Computed values

orthorhombic Sb₂OF₄ (space group Imm2, #44)
functional: HSE06
theoretical energy gap: 5.52 eV

rhombohedral AcBrF₂ (space group R3̄m, #166)
functional: HSE06
theoretical energy gap: 6.60 eV

triclinic Tl₄Ta₂Se₁₁ (space group P1̄, #2)
functional: r2SCAN+rVV10
theoretical energy gap: 1.20 eV

monoclinic Rb₄K₆Tl₅Cl₁₅ (space group C2/m, #12)
functional: HSE06
theoretical energy gap: 4.70 eV

orthorhombic BaMgSe₂ (space group Cmc2₁, #36)
functional: HSE06
theoretical energy gap: 3.14 eV

CaGa2As2O7 (space group R32)
functional: HSE06
theoretical energy gap: 5.33 eV

hexagonal MgTi₂C (space group P6₃/mmc, #194)
functional: r²SCAN
theoretical energy gap: 0.00 eV

BiOBr (space group Cmcm)
functional: HSE06+D3
theoretical energy gap: 3.22 eV
measured: BiOBr (P4/nmm): band gap 2.77 eV

monoclinic SrCaICl₃ (space group P2₁, #4)
functional: HSE06
theoretical energy gap: 5.14 eV

cubic Sr₃BiN (space group Pm3̄m, #221)
functional: HSE06
theoretical energy gap: 0.92 eV
measured: band gap 0.89 eV (powder, diffuse reflectance)

normal spinel Mg₂TiO₄
functional: DD-r2SCANH
theoretical energy gap: 7.74 eV

KCuO (space group Cmcm)
functional: r²SCAN
theoretical energy gap: 1.33 eV

tetragonal Sr₇Tl₆Br₂ (space group I4/mmm, #139)
functional: r²SCAN
theoretical energy gap: 0.00 eV

HgZnF4 (space group P2/c)
functional: HSE06
theoretical energy gap: 3.83 eV

Tl4Sn2SiO3(PO4)2 (space group P21)
functional: HSE06
theoretical energy gap: 3.19 eV

SrMgSi (space group Pnma)
functional: HSE06
theoretical energy gap: 0.35 eV

orthorhombic K₃Ag₂Cl₅ (space group Imm2, #44)
functional: r2SCAN+rVV10
theoretical energy gap: 3.05 eV

trigonal (AsI₃)(PI₃) (space group P3, #143)
functional: HSE06
theoretical energy gap: 2.69 eV

ThSnAs (space group P4/nmm)
functional: r2SCAN+rVV10
theoretical energy gap: 0.00 eV

Sr2BiNbO6 (space group Pc)
functional: r²SCAN
theoretical energy gap: 2.64 eV

chalcopyrite CuBSe₂
functional: HSE06
theoretical energy gap: 2.36 eV

tetragonal Ba₂GaAs₂I (space group P4̄m2, #115)
functional: r²SCAN
theoretical energy gap: 0.12 eV

monoclinic InS (space group C2/m, #12)
functional: optB86b-vdW
theoretical energy gap: 0.77 eV
measured: InS (orthorhombic, Pnnm): band gap 1.9 eV

triclinic AgHg(CO₃)F (space group P1, #1)
functional: DD-r2SCANH with spin-orbit coupling
theoretical energy gap: 3.48 eV